Computed values

rhombohedral BaSr$_2$Al$_4$O$_9$ in R$\bar{3}$m
functional: DFT (PBEsol)
mean electron effective mass: 0.50 electron masses

orthorhombic CsCuO$_2$ in Cmcm
functional: PET-OMAD-S (machine-learned potential)
volume: 21.3 Å³ per atom
measured: volume = 21.59 Å³/atom (diffraction)

tetragonal titanium trialuminide (TiAl$_3$) in P4/mmm
functional: DFT (PBEsol)
volume: 16.1 Å³ per atom

TiAgZnAl in F-43m
functional: DFT (PBEsol)
formation energy: -0.11 eV per atom

monoclinic CuNbO$_3$ in C2/m, biaxially strained by -1.5% in the (100) plane
functional: DFT (PBEsol)
remark: without LO-TO splitting
highest zone-center phonon frequency: 870 cm⁻¹

cubic ordered HgTe$_{0.75}$S$_{0.25}$ in P$\bar{4}$3m
functional: PET-OMat-S+D3(BJ) (machine-learned potential)
formation energy: -0.10 eV per atom

hexagonal Ti$_4$Al$_3$ in P6/mmm
functional: HSE06 hybrid DFT
density of states within about 0.2 eV of the Fermi level: 0.388 states/eV per atom

cubic Pd$_7$Li in Fm$\bar{3}$m
functional: MACE-MPA-0 (machine-learned potential)
formation energy: -0.15 eV per atom